DFT results

Ti7Sn (I4/mmm), on the lattice of V7Sn; DFT (r2SCAN); compression modulus: 177 GPa
tetragonal WFeIr₂ (P4/mmm); hybrid DFT (HSE06); compression modulus: 364 GPa
tetragonal NiCu₄ (P4₂/m); EAM (force field); compression modulus: 134 GPa
Ta2MoCoIr2Si3 (Amm2); MACE-MPA-0 (machine-learned potential); compression modulus: 252 GPa
tetragonal Pd₄Cd₃Al (I4/mmm); MACE-MPA-0 (machine-learned potential); compression modulus: 110 GPa
monoclinic Bi₄Te₃S₃ (Cm); PET-OMAD-S+D3(BJ) (machine-learned potential); compression modulus: 40 GPa
cubic Ga₄P₃N (Pm3̄m), lattice parameters set to Ga₄As₃N values; DFT-PBEsol; compression modulus: 62 GPa
tetragonal UCo₂Ge₂ (P4/mmm); DFT-PBEsol; compression modulus: 161 GPa
rhombohedral Sr₂SbI (R3̄m); PET-OMat-S (machine-learned potential); compression modulus: 21 GPa
monoclinic Co₃Ru₇ (C2/m); PET-OMat-S (machine-learned potential); compression modulus: 266 GPa
trigonal MnTiSb₂ (P3̄m1), lattice parameters set to MnHfSb₂ values; hybrid DFT (HSE06); compression modulus: 47 GPa
Zn4C (Pm-3m); DFT-PBEsol; compression modulus: 94 GPa
tetragonal Pd₆NiAg (P4/mmm); MACE-MPA-0 (machine-learned potential); compression modulus: 140 GPa
tetragonal Ti₂V₂SiGe (I4mm); PET-OMat-S (machine-learned potential); compression modulus: 152 GPa
cubic Pd₃Sb (Pm3̄m), lattice parameters set to Ni₃Sb values; PET-OMat-S (machine-learned potential); compression modulus: 501 GPa
RbTlSc2Se4 (P-6m2); SevenNet-0 (machine-learned potential); compression modulus: 39 GPa
cubic SrMoSe₃ (Pm3̄m); DFT-PBEsol; compression modulus: 81 GPa
Bi3InTe6 (R3m); PET-OMAD-S+D3(BJ) (machine-learned potential); compression modulus: 44 GPa
Cs3Cl2Br (P-6m2); DFT-PBEsol; compression modulus: 14 GPa
orthorhombic TiMo₆ (Fmmm); DFT-PBEsol; compression modulus: 250 GPa
tetragonal Ta₈Nb₂VMo (I4/mmm); SevenNet-0 (machine-learned potential); compression modulus: 207 GPa
orthorhombic Au₉Li (Pmmm); DFT (r2SCAN); compression modulus: 134 GPa
tetragonal Ta₃W₂ (I4/mmm); DFT (r2SCAN); compression modulus: 242 GPa [lab value: Ta0.6W0.4 (alloy, Im-3m): bulk modulus = 237.9 GPa (298 K, ultrasonic pulse superposition)]
CuCd2GaS4 (Pmn21); PET-OMat-S (machine-learned potential); compression modulus: 61 GPa
rhombohedral YNiAl₄Sn₂ (R3̄m); DFT-PBEsol; compression modulus: 80 GPa
RhCu2 (Cmcm), on the lattice of NiCu2; MACE-MPA-0 (machine-learned potential); compression modulus: 310 GPa
orthorhombic NbV₂Sb (Ama2); hybrid DFT (HSE06); compression modulus: 190 GPa
tetragonal CrPt₂Ga (P4/mmm); DFT (r2SCAN); compression modulus: 194 GPa
tetragonal CaCuTe₂ (P4/mmm); MACE-MPA-0 (machine-learned potential); compression modulus: 42 GPa
tetragonal TiGeO₄ (I4̄m2); DFT (r2SCAN); compression modulus: 204 GPa
CuRuTi2 (P4/mmm); PET-OMat-S (machine-learned potential); compression modulus: 156 GPa
ZrHfSi (I4/mmm); DFT-PBEsol; compression modulus: 136 GPa